1. CuTi$_2$Sb$_3$ [P$\bar{4}$m2]: DFT-HSE06 mean atomic volume 20 Å^3/atom; vs experiment: volume = 22.18 Å³/atom (diffraction)
2. Ca$_2$IrPdZn [Imm2]: PET-OMat-S (machine-learned potential) mean atomic volume 21 Å^3/atom
3. wurtzite CdTe [P63mc]: Stillinger-Weber (force field) mean atomic volume 34 Å^3/atom; vs experiment: CdTe (F-43m): volume = 34.01 Å³/atom (diffraction)
4. Mo$_3$Co$_4$Ni$_5$ [P4/mmm], -2.25% uniaxial strain parallel to [110]: EAM (force field) (remark: doubtful) mean atomic volume 12 Å^3/atom
5. Al$_2$SiO [I$\bar{4}$2d]: DFT-r2SCAN mean atomic volume 15 Å^3/atom
6. NiAg$_7$ [I4/mmm]: DFT-PBEsol mean atomic volume 16 Å^3/atom
7. Ru3RhNiAl5 [P4mm]: DFT-r2SCAN mean atomic volume 13 Å^3/atom
8. C4H6N4O3Se2 [P-1], at 2 GPa: rVV10 mean atomic volume 10 Å^3/atom
9. KGaBr$_6$ [P1]: DFT-PBEsol mean atomic volume 37 Å^3/atom
10. Ag3Ge [P63/mmc]: DFT-r2SCAN mean atomic volume 17 Å^3/atom
11. AsNS$_2$F$_6$ [C2/m], under 4 GPa pressure: PET-OMat-S+D3(BJ) (machine-learned potential) mean atomic volume 14 Å^3/atom
12. CClF3 [Cmc21], at 2 GPa: r2SCAN+D3(BJ) mean atomic volume 14 Å^3/atom
13. 2H-VTe$_2$: r2SCAN+D3(BJ) mean atomic volume 26 Å^3/atom; vs experiment: VTe2 (C2/m): volume = 24.47 Å³/atom (diffraction)
14. L21-TiNi$_2$Al, (001) biaxial strain, ε = +1.6%: MEAM (force field) mean atomic volume 12 Å^3/atom
15. SrFe2O4 [Imma]: DFT-HSE06 mean atomic volume 13 Å^3/atom; vs experiment: SrFe2O4 (P21/c): volume = 14.32 Å³/atom (diffraction)
16. Sn4SiCGe4 [P1], at 1 GPa: DFT-r2SCAN mean atomic volume 24 Å^3/atom